Ga5Au3La2 (space group No. 72); r2SCAN; mean Bader atomic volume of lanthanum: 22.6 Å³; mean Bader atomic volume of gold: 25.2 Å³; mean Bader atomic volume of gallium: 17.0 Å³
InGeSbO6 (space group No. 102); r2SCAN; energy above hull (E_hull): 46 meV atom⁻¹; cohesive energy Ec: 4.58 eV atom⁻¹; mass density: 6.69 g/cc; SOC-corrected formation energy: -1.703 eV atom⁻¹
ordered Mg0.5Cd0.5GeP2 (space group No. 82); r2SCAN shifted to the HSE06 gap; static index of refraction (electronic only): 3.02; high-frequency relative permittivity: 9.13; RI at 589 nm: 3.48; Δn (long-wavelength limit): 0.018; 589 nm birefringence: 0.087; optical absorption edge at 1 μm⁻¹ (direct transitions only): 2.32 eV
AuPdLaGe2 (space group No. 119); r2SCAN; density of states at the Fermi level with spin-orbit coupling: 0.36 per eV per atom
HgPb2F6 (space group No. 71); r2SCAN shifted to the HSE06 gap; static index of refraction (electronic only): 1.80; high-frequency relative permittivity: 3.25; RI at 589 nm: 1.84; Δn (long-wavelength limit): 0.018; 589 nm birefringence: 0.022; Abbe number: 31
BiPtCr2O8 (space group Cmmm); r2SCAN+U; Cr–O nearest-neighbor distance: 1.96 Å; Pt–O nearest-neighbor distance: 1.97 Å; Bi–O nearest-neighbor distance: 2.06 Å
Al9Pt2La (space group No. 141); r2SCAN; lanthanum 5d density of states at the Fermi energy per eV per lanthanum atom: 0.46; lanthanum 4f density of states at the Fermi energy per eV per lanthanum atom: 0.15; platinum 5d density of states at the Fermi energy per eV per platinum atom: 0.12; aluminum 3p density of states at the Fermi energy per eV per aluminum atom: 0.17
LaPbO2Cl (space group No. 11); r2SCAN; electron effective mass: 1.00 m0
Rb2GeOSeS (space group No. 12); r2SCAN+rVV10; E_f: -1.38 eV atom⁻¹
EuPtSb (space group Pnma), 121Sb Mössbauer spectrum; r2SCAN; antimony nuclear quadrupole coupling e²Qq: -3.67 mm/s; principal EFG component Vzz at the Sb site: 8.37 ×10²¹ V/m²
Y6P3Se2S (space group No. 12); r2SCAN; bulk modulus B: 87 GPa
NiV2O6 (space group C2/m); r2SCAN+U; Pugh ratio (K/G): 1.60; speed of longitudinal sound waves: 5.24 km/s; transverse speed of sound: 3.06 km/s; Debye sound velocity vD: 3.39 km/s; characteristic Debye temperature Θ: 454 K; lower limit of lattice thermal conductivity: 1.3 W m⁻¹ K⁻¹
NaWSbO6 (space group Imma); r2SCAN; density of states effective mass for electrons: 3.6 m0; effective conduction band density of states (300 K): 1.7e+20 cm⁻³; gap to the next-higher conduction band: 0.01 eV; mh*: 3.5 m0; valence band DOS mass: 7.0 m0; effective density of states at the valence band edge at 300 K: 4.7e+20 cm⁻³
SnPbAg2Br6 (space group No. 148); r2SCAN+rVV10; V/N: 31.0 Å^3/atom
La8PdZn2 (space group C2/m); r2SCAN; imaginary dielectric function ε2 (interband only) at 0.5 eV: 86; imaginary dielectric function ε2 (interband only) at 0.75 eV: 65; imaginary dielectric function ε2 (interband only) at 1 eV: 51; imaginary dielectric function ε2 (interband only) at 1.25 eV: 43; imaginary dielectric function ε2 (interband only) at 1.5 eV: 36; imaginary dielectric function ε2 (interband only) at 2 eV: 23
Na2In2B2P4O16(OH)2 (space group P21/c); r2SCAN; bulk modulus B: 68 GPa
PdIr2Zr3 (space group No. 65); r2SCAN; E_f: -0.81 eV atom⁻¹
Rh3PrB2 (space group No. 191); r2SCAN; mean Bader charge on praseodymium atoms: 1.54 e; mean Bader charge on rhodium atoms: -0.43 e; mean Bader charge on boron atoms: -0.13 e
Ir3Ca3Ge8 (space group No. 12); r2SCAN; V/N: 18.4 Å^3/atom
CuGeF6 (space group No. 14); r2SCAN; modulus of rigidity: 30.7 GPa; Young's modulus: 76.3 GPa; Poisson's ratio: 0.24; mass density: 4.56 g/cc; K: 46.9 GPa; A^U: 0.74
Ir4Ni (space group No. 87); r2SCAN; CIELAB lightness L*: 90; a* (CIELAB colour): 0.00; CIELAB yellow-blue coordinate b*: 1; colour coordinate C* (CIELAB): 1
ordered Rb0.5Na0.5BH4 (space group No. 156); r2SCAN; computed direct band gap: 6.69 eV
AgRh3Sr2Sb4 (space group No. 115); r2SCAN; mean Bader charge on strontium atoms: 1.42 e; mean Bader charge on rhodium atoms: -0.79 e; mean Bader charge on silver atoms: -0.24 e; mean Bader charge on antimony atoms: -0.06 e
Y4PdSi3 (space group Pmm2); r2SCAN; (ρλ)_max (worst transport axis): 58.8 ×10⁻¹⁶ Ω m²; current spin polarization: 5 %
In8SrLi4 (space group No. 139); r2SCAN; principal EFG component Vzz at the Li site: 0.02 ×10²¹ V/m²; principal EFG component Vzz at the Sr site: 1.75 ×10²¹ V/m²; asymmetry parameter of the electric field gradient at Sr: 0.00; modulus of the strontium nuclear quadrupole coupling e²Qq/h: 12.9 MHz; frequency of the uppermost Sr NQR line: 2.15 MHz
SnAlCa (space group No. 62); r2SCAN; density of states at the Fermi energy: 0.39 per eV per atom
PtIrZrSc (space group No. 216); r2SCAN; single-crystal elastic constant C11: 191 GPa; single-crystal elastic constant C12: 165 GPa; single-crystal elastic constant C44: 56.7 GPa
KPaVO5 (space group C2/c); r2SCAN shifted to the HSE06 gap; refractive index at 11° from [001] at a wavelength of 589 nm: 2.03; refractive index for 589 nm light polarised at an angle of 13° to the a-axis: 2.25; refractive index along the b axis at 589 nm: 2.36
Y2SrO4 (space group No. 227); HSE06; computed direct band gap: 5.54 eV; computed band gap including spin-orbit coupling: 5.28 eV [observed: Y2SrO4 (Pnma): band gap 6.1 eV (vacuum-ultraviolet reflectance)]
IrRuCo (space group No. 44); r2SCAN; computed bandgap energy: 0.00 eV
ordered Na0.625Li0.375Br (space group No. 166); r2SCAN; V/N: 24.2 Å^3/atom
Ni2Li3F7 (space group No. 36); r2SCAN+U; mean Bader atomic volume of lithium: 3.1 Å³; mean Bader atomic volume of nickel: 8.6 Å³; mean Bader atomic volume of fluorine: 13.1 Å³